Simulation summary

HSE06+D3 run on HfGeTe4 (Cmc2_1, No. 36) finished: theoretical least direct gap = 0.66 eV, theoretical band gap with spin-orbit coupling = 0.46 eV, density = 7.75 g/cm³, energy above competing phases = -20 meV/atom [measured: band gap = 0.6 eV (UV-vis-NIR absorption), density = 7.35 g/cm³ (orthorhombic, 113 K, X-ray density)]
DFT-HSE06 run on HoBiSe3 (Pnma, No. 62) (remark: 4f levels left out) finished: theoretical least direct gap = 2.06 eV
DFT-r2SCAN run on ZnCo2O4 (Fd-3m, No. 227) finished: theoretical least direct gap = 1.66 eV [measured: ZnCo2O4 (Fd-3m): optical gap = 2.26 eV (film, optical transmission)]
DFT-HSE06 run on Na2RuONBr5 (Pnma, No. 62) finished: theoretical least direct gap = 3.11 eV
DFT-HSE06 run on K2Gd2Sb2Se9 (C2/m) finished: theoretical least direct gap = 1.62 eV, theoretical band gap with spin-orbit coupling = 1.49 eV
DFT-HSE06 run on Li4Sn3S8 (R-3m, No. 166) finished: theoretical least direct gap = 1.98 eV, theoretical band gap with spin-orbit coupling = 1.91 eV
DFT-HSE06 run on CaZrN2 (R-3m, No. 166) finished: theoretical least direct gap = 2.12 eV
DFT-HSE06 run on SrO2 (I4/mmm, No. 139) finished: theoretical least direct gap = 4.67 eV
DFT-HSE06 run on BN4S4F3 (P2_1/c, No. 14) finished: theoretical least direct gap = 2.47 eV
DFT-HSE06 run on ScNbO4 (C2/c) finished: theoretical least direct gap = 5.07 eV, theoretical band gap with spin-orbit coupling = 4.93 eV [measured: ScNbO4 (monoclinic wolframite-type, P2/c): band gap = 4.8 eV (powder, UV-vis diffuse reflectance)]
DFT-HSE06 run on AlGePo (R-3m, No. 166) finished: theoretical least direct gap = 0.63 eV
DFT-HSE06 run on Cu3VTe3Se (R3m, No. 160) finished: theoretical least direct gap = 1.48 eV, theoretical band gap with spin-orbit coupling = 1.04 eV
DFT-HSE06 run on SbSe2 (C2/m, No. 12) finished: theoretical least direct gap = 1.29 eV
DFT-HSE06 run on Ba2InO3I (P4/nmm) finished: theoretical least direct gap = 2.92 eV, theoretical band gap with spin-orbit coupling = 2.57 eV
DFT-HSE06 run on BaBiO(BO3) (Pnma, No. 62) finished: theoretical least direct gap = 5.11 eV, theoretical band gap with spin-orbit coupling = 4.73 eV
DFT-HSE06 run on K2HgSnTe4 (I-42m, No. 121) finished: theoretical least direct gap = 1.58 eV, theoretical band gap with spin-orbit coupling = 1.10 eV, density = 5.31 g/cm³, energy above competing phases = -8 meV/atom